formula, space group, case, expt., functional, remark, calculated electronic band gap [eV]
tetragonal scheelite bismuth orthovanadate, -, -, -, r²SCAN0, -, 4.3
rock-salt PbSe, Fm-3m, -, band gap 0.27 eV (halite), r²SCAN+D3, -, 0.6
t-zirconium oxide, -, -, band gap 5.8 eV (tetragonal), r²SCANh, -, 5.5
BeSO4, I-4, -, -, vdW-DF3-opt2, -, 6.9
AgVO2(IO3)2, Pccn, -, -, B3LYP, it relaxed far from the starting structure, 3.3
orthorhombic silicon(IV) selenide, #72, -, SiSe2 (phase not stated): band gap 2.4 eV, B3LYP, it relaxed far from the starting structure, 3.9
1T-TiSe2, P-3m1, -, "band gap 0.07 eV (1T, normal state (1x1x1), 300 K, earlier equilibrium experiments)", LDA, -, 0.0
GdFeO3-type barium zirconium trisulfide, -, -, band gap 1.94 eV (powder), rev-vdW-DF2, -, 1.0
Tl3CuNb2Se12, P21/c, -, -, B3LYP, it relaxed far from the starting structure, 2.3
TlTaS3, #62, geometry: r2SCAN, optical gap 0.78 eV (at an unstated temperature), r²SCAN0, -, 1.9
Bi4Ge3O12, I-43d, on the r2SCAN structure, "band gap 4.1 eV (eulytite, 298 K, approximate value)", B3LYP, -, 5.3
columbite-type magnesium metaniobate, -, -, "optical gap 4.2 eV (single crystal, 15 K, optical absorption edge)", HSE06, -, 5.3